With PET-OMAD-S (machine-learned potential), we obtain for InAl5 [P4/mmm] an energy of formation of 0.1 eV/atom.
With SevenNet-l3i5 (machine-learned potential), we obtain for Li2SrPbSb2 [P-3m1] (remark: without LO-TO splitting) a top optical phonon of 268 cm-1.
With MS-PBEl, we obtain for WCo3Al2 [P4/mmm] (under biaxial strain of -0.75% in the (001) plane) a density of states within about 0.2 eV of the Fermi level of 0.380 states/eV per atom, an energy relative to the unstrained cell of 1.885 meV/atom and a mean in-plane stress, positive in tension of -3.252 GPa.
With vdW-DF2, we obtain for V2MoCu [Fm-3m] (remark: doubtful) a mean Fermi velocity of 2.170 10⁵ m/s.
Calculations on Mg2Ni4As3P [Amm2] with PET-OMat-S (machine-learned potential) yield a volume of 15 Å³/atom.
With PBEsol, we obtain for D022 NbGa3 (+1.6% [001] uniaxial strain, lateral dimensions fixed) a lowest optical phonon at the zone centre (negative if imaginary) of 80.34 cm⁻¹, a resistivity from phonons at 300 K (in the basal plane) of 26.09 μΩ cm, a resistivity from phonons at 300 K (along c) of 25.14 μΩ cm, an electron-phonon coupling constant λ of 0.133 and an electrons' mean free path at 300 K of 23.73 nm.
With r²SCAN, we obtain for Mg3Y2Sc [P4/mmm] a lowest optical phonon at the zone centre (negative if imaginary) of 93.65 cm⁻¹.
With GFN1-xTB (tight binding), we obtain for TiMoS4 [R3m] (remark: doubtful: it relaxed to a cell whose proportions differ from the given one's by over 8%) a volume of 17 Å³/atom.
Calculations on wurtzite ZnTe [P63mc] (+1.2% biaxial strain in the (10-10) plane) with rev-vdW-DF2 yield a computed band gap of 0.8 eV. Measurements on ZnTe (P63mc) find a band gap of 2.3 eV (nanostructure, micro-photoluminescence of single nanowires at room temperature).
Calculations on CaIn2SnO6 [R3] (under 12 GPa) with PBEsol yield a lowest optical phonon at the zone centre (negative if imaginary) of 137.5 cm⁻¹.
Calculations on CsSnGaF6 [P1] (ε_[001] = -1.2%, uniaxial) with CAM-B3LYP yield an energy relative to the unstrained cell of 0.127 meV/atom and a uniaxial stress, positive in tension of -0.171 GPa.
Calculations on Cs2AgBr [P4/mmm] with PBEsol (remark: without LO-TO splitting) yield a top optical phonon of 74 cm-1.
With SCAN+rVV10, we obtain for YSi2NbO8 [I-4] (remark: doubtful: it includes the strain energy of another functional's geometry) an energy of formation of -3.2 eV/atom.
Calculations on TiRh5 [Cmmm] with HISS yield a computed band gap of 0.0 eV.
With HSE06, we obtain for SrCa3Au4As4 [C2/m] (remark: doubtful: it includes the strain energy of another functional's geometry) an energy of mixing from SrAuAs and CaAuAs in the P63/mmc structure of 3.874 meV/atom.
With MS-PBEl, we obtain for SrSnWO6 [P312] a volume of 15 Å³/atom.
Calculations on Ni3In [Pm-3m] with r²SCAN yield a net moment of 0.2 μB/atom.
With r²SCAN, we obtain for Zn5S2SeTe2 [Cm] a mean electron mass of 0.14 m_e.
Calculations on Ti2As [I4/mmm] with MS-B86bl yield a volume of 16 Å³/atom.
With r²SCAN, we obtain for GaBN2 [P-4m2] a highest zone-centre vibration of the computed cell of 943.9 cm⁻¹.
Calculations on K2Ca2BiAs [P4mm] (+0.75% biaxial strain in the (001) plane) with r²SCAN (remark: without LO-TO splitting) yield a top optical phonon of 208 cm-1.
Calculations on Na2RuO2Cl4 [I4/mmm] with TASK (remark: doubtful) yield a hole mass (harmonic mean over directions) of 2.384 m_e.
With HSE06, we obtain for BaInAu2Zn [I-4m2] (remark: without LO-TO splitting) a top optical phonon of 131 cm-1.
Calculations on ScAlO3 (scandium aluminate) [P21/m] with r²SCAN yield a volume of 12 Å³/atom. When ScAlO3 (Pnma) is measured, the volume is 9.30 Å³/atom (283 K, diffraction).
Calculations on SrMgAg5 [I-4m2] with PET-OMat-S (machine-learned potential) (remark: without LO-TO splitting) yield a top optical phonon of 249 cm-1.
Calculations on Al3B2NP4 [R3m] with vdW-DF3-opt1 (remark: doubtful: the gap is so narrow that the bands may be crossed or inverted) yield a computed band gap of 0.1 eV.
Calculations on Cd3SnS4 [P4/mmm] with PBEsol yield a bulk modulus of 76 GPa.
With r²SCAN, we obtain for Nb2MoO8 [P1] a mean electron mass of 1.12 m_e.
With HISS, we obtain for Ag6In [C2/m] a computed band gap of 0.0 eV.
Calculations on MgCd2ZnSe4 [Pmm2] with PET-MAD-S 1.6+D3(BJ) (machine-learned potential) (remark: without LO-TO splitting) yield a top optical phonon of 293 cm-1.
With HSE06, we obtain for Hf2TiC2 [R-3m] a computed band gap of 0.0 eV.
Calculations on BaSrCa2Cu [P4/mmm] with r²SCAN yield a lattice constant a of 5.904 Å, a lattice constant c of 6.068 Å, a density of 2.894 g/cm³ and a mean distance to the nearest neighbour of 3.213 Å.